crystal, space group, theory, result, observed
rutile MgF2, P42/mnm, r2SCAN+D4, cell volume per atom 10.8 Å³/atom, volume = 10.88 Å³/atom (diffraction)
cubic CrN, -, LDA, transverse optical phonon frequency at the Γ point 322 cm^-1, -